Calculated properties

Task: estimate the MACE-MPA-0 (machine-learned potential) result for Ga5Al2P5Sb2 (R3m).
Answer: formation energy from the elements -0.33 eV/atom

Q: What does GGA-PBEsol give for rhombohedral Bi (R3̄m, No. 166) (+2.25% shear, axes [11̄00] and [112̄0])?
A: The elastic strain energy is 1.246 meV per atom and the shear stress σ_s is 0.533 GPa.

Q: What does PET-OMat-S (machine-learned potential) give for Mg4In2AsPN8 (Pm)?
A: The cell volume per atom is 12.7 Å^3/atom.

Task: estimate the r2SCAN+rVV10 result for trigonal PS₂ (P3̄m1, No. 164).
Answer: density of states N(E) averaged over approximately E_F ± 0.2 eV 0.348 states/eV per atom and average v_F 6.141 10⁵ m/s

Task: estimate the rSCAN result for trigonal Hf₃PtS₈ (P3̄m1, No. 164).
Answer: directionally averaged hole effective mass (harmonic mean) 1.109 m₀

Q: What does r²SCAN give for orthorhombic LiAgIn₂Se₄ (Aem2, No. 39)?
A: The cell volume per atom is 27.4 Å^3/atom.

Task: estimate the AM05 result for tetragonal MnAg₃ (P4/mmm, No. 123) (+3.6% shear, axes [110] and [001]).
Answer: density of states N(E) averaged over approximately E_F ± 0.4 eV 0.584 states/eV per atom and maximum site-projected spin moment 4.184 μ_B

Q: What does GLLB-SC give for SiSn (F-43m) (+1.5% biaxial strain in the (111) plane)?
A: The conduction-band effective mass is 0.14 m₀.

Q: What does r²SCAN give for tetragonal Ru₄Ni₃ (I4/mmm, No. 139)?
A: The computed VBM–CBM gap is 0.00 eV.

Task: estimate the vdW-DF3-opt1 result for triclinic C₆H₁₆O₄P₂ (P1̄, No. 2).
Answer: computed VBM–CBM gap 3.48 eV

Task: estimate the HSE06 result for orthorhombic CuAgCdSiSe₂Te₂ (Aem2, No. 39).
Answer: energy relative to the ordered C2 structure 4.666 meV per atom

Q: What does HSE06 give for tetragonal Sr₂Ca₂AsBiO (I4mm, No. 107) (-1.5% (110) biaxial strain) (remark: doubtful)?
A: The imaginary part of the refractive index at 589 nm is 0.234.

Task: estimate the r²SCAN result for orthorhombic Ga₂SiO₅ (Pnma, No. 62).
Answer: calculated density 4.547 g/cm^3, ⟨d_NN⟩ 1.707 angstrom, a-axis length 7.886 angstrom, unit-cell edge length b 5.943 angstrom and c 7.716 angstrom

Q: What does optB88-vdW give for 6H-SiC (P63mc) (+1.5% shear strain between [1-100] and [11-20])?
A: The directionally averaged hole effective mass (harmonic mean) is 0.746 m₀.
When unstrained SiC (6H, P63mc) is measured, the hole mass is 1 m_e (single overall value).

Q: What does HSE06 give for HfPtNi2Al4 (R3m)?
A: The computed VBM–CBM gap is 0.00 eV.

Task: estimate the r²SCAN result for Cs4RhO4 (C2/m).
Answer: avg. NN distance at the Rh site (4 neighbors) 1.919 angstrom

Task: estimate the GGA-PBEsol result for tetragonal PdAu₆Ga (I4/mmm, No. 139).
Answer: cell volume per atom 16.5 Å^3/atom

Q: What does GGA-PBEsol give for AgZnF3 (Pm-3m)?
A: The cell volume per atom is 12.7 Å^3/atom.
When it is measured, the volume is 11.77 Å³/atom (diffraction).

Q: What does SCAN+rVV10 give for monoclinic SrCF (C2/m, No. 12) (-4.5% (001) biaxial strain)?
A: The conduction-band effective mass is 0.86 m₀.

Task: estimate the PET-OMat-S (machine-learned potential) result for AgMnO2 (P-1).
Answer: cell volume per atom 13.2 Å^3/atom

Task: estimate the LAK result for MgPt2Al (P4/mmm) (+0.5% uniaxial strain along [001]).
Answer: computed VBM–CBM gap 0.00 eV

Task: estimate the GGA-PBEsol result for cubic ErZrCo₂ (Fm3̄m, No. 225) ((110) in-plane biaxial strain of +3%, no out-of-plane cell relaxation) (remark: doubtful).
Answer: net spin moment 0.96 Bohr magnetons per atom

Q: What does MACE-MPA-0 (machine-learned potential) give for FePtNi4 (C2/m)?
A: The bulk elastic modulus is 212 GPa.

Q: What does TASK give for trigonal Ca₂TeF₂ (P3̄m1, No. 164) (remark: doubtful)?
A: The directionally averaged hole effective mass (harmonic mean) is 0.638 m₀.

Q: What does HSE12s give for monoclinic ReAu₃Cu (C2/c, No. 15) (-1% (100) biaxial strain)?
A: The net spin moment is 0.54 Bohr magnetons per atom.

Q: What does HSE06 give for trigonal Ni₂CoCuSn₄ (P3̄m1, No. 164) (with the lattice vectors of Ni₂AuCuSn₄)?
A: The computed VBM–CBM gap is 0.00 eV.

Q: What does MS2 give for tetragonal SiGe (I4̄, No. 82) (with the lattice vectors of SiSn)?
A: The computed lowest direct bandgap is 0.293 eV.

Task: estimate the GGA-PBEsol result for cubic SrWF₆ (Fm3̄m, No. 225) (initial space group I4/m).
Answer: computed VBM–CBM gap 0.00 eV

Task: estimate the EAM (force field) result for FePd3Ni4 (Immm).
Answer: lowest Γ-point phonon frequency excluding acoustic modes (imaginary reported as negative) 106.2 cm⁻¹

Q: What does GGA-PBEsol give for trigonal LaAu₂AgGa₂ (P3̄m1, No. 164)?
A: The density of states N(E) averaged over approximately E_F ± 0.2 eV is 0.515 states/eV per atom.

Task: estimate the rVV10 result for triclinic C₄H₅N₃O₂ (P1, No. 1) (+1% uniaxial deformation along [010]).
Answer: directionally averaged hole effective mass (harmonic mean) 1.584 m₀, elastic strain energy 0.106 meV per atom and longitudinal stress in uniaxial tension (+) or compression (−) 0.354 GPa

Task: estimate the GGA-PBEsol result for monoclinic Li₃NiH₆ (C2/m, No. 12) (with the lattice vectors of Li₃RhH₆).
Answer: density of states N(E) averaged over approximately E_F ± 0.2 eV 0.254 states/eV per atom